* HfTi2N3 (P-3m1): PET-MAD-S 1.6 (machine-learned potential) polycrystalline shear modulus in the Voigt-Reuss-Hill approximation 148.8 GPa, Hill Young's modulus EH 368.8 GPa, elastic stiffness constant C11 416.8 GPa, elastic stiffness constant C12 122.3 GPa, elastic stiffness constant C13 160.9 GPa, elastic stiffness constant C33 400.6 GPa
* rock salt zinc oxide (Fm3̄m): PBEsol unit-cell edge length a 4.265 Å, calculated density 6.966 g/cm3, mean NN distance 2.133 Å, average distance from Zn to its 6 nearest neighbors 2.133 Å [expt.: a = 4.28 Å (rock salt, high-pressure allotrope), density = 6.91 g/cm³ (rock salt)]
* trigonal NbWSe₃Te (P3m1), vanadium atom occupying a niobium lattice site, 1 in every 4 substituted: PBE+D3(BJ) unit-cell edge length a 3.371 Å, c lattice constant 13.03 Å, avg. dopant–NN distance (6 neighbors) 2.613 Å, relative change in volume per atom -1.058 %
* alpha-molybdenum ditelluride, two-dimensional crystal, 3 monolayers: PBE (remark: doubtful) directional harmonic mean hole mass ⟨1/mh*⟩⁻¹ 1.970 mₑ
* tetragonal Mg₃H₂Cl₄ (I4/mmm): PET-OMat-S (machine-learned potential) wavenumber of the lowest-lying optical phonon at the Brillouin zone centre (negative if imaginary) 49.84 cm⁻¹
* 1T-SnSe2 (P-3m1), sheet, 3 layers: PBE+D3(BJ) calculated bandgap energy 0.67 eV [expt.: SnSe2 (P-3m1): band gap = 1.0 eV (n-type)]
* germanium(001) slab, 17.1 Å film with H-terminated surfaces: PBEsol ionization energy 4.42 eV
* AlN (F-43m), (110) surface, 6.2 Å film: r2SCAN calculated bandgap energy 2.97 eV [expt.: bulk AlN (zinc blende, F-43m): band gap = 5.34 eV (indirect)]
* NiSb2 (Pnnm), Pb substituting for Sb, 1 in 16: PBE unit-cell edge length a 5.229 Å, b 6.418 Å, c lattice constant 3.887 Å, avg. dopant–NN distance (4 neighbors) 2.779 Å, relative change in volume per atom 0.675 %
* RhO2 (P42/mnm), F substituting for O, 25% F: MS2 (remark: doubtful: the average over energy may be far from the value at the Fermi level itself, and can even change the other way) D(E) averaged from about 0.4 eV below to about 0.4 eV above EF 0.437 states/eV per atom
* θ-Al2O3 (C2/m), (100) surface, 5.8 Å film: MACE-MPA-0 (machine-learned potential) surface energy σ 0.58 J/m² [expt.: Al2O3 (phase not stated): mean surface energy = 0.905 J/m² (polycrystal)]
* rutile germanium dioxide: PBE calculated bandgap energy 1.33 eV [expt.: band gap = 4.68 eV (rutile)]
* MnP-type nickel monosilicide: MACE-MPA-0 (machine-learned potential) E_f -0.51 eV per atom [expt.: formation enthalpy = -89.6 kJ/mol, or -0.464 eV/atom (298 K)]
* orthorhombic GeS (Pnma), sheet, 4 layers: HSE06@PBE ionization energy 5.23 eV [expt.: GeS (orthorhombic (GeS-type, Pnma)): ionisation energy = 5.7 eV (photoemission)]
* orthorhombic Li₂Ga₂Te₃Se (Fmm2): PET-OMat-S (machine-learned potential) atomic volume 28.6 Å³ per atom
* rhombohedral Cu₂InAlO₄ (R3̄m), germanium atom occupying an aluminum lattice site (Ge_{Al}), 1 in every 4 substituted: MACE-MPA-0 (machine-learned potential) ΔE_sub 3.84 eV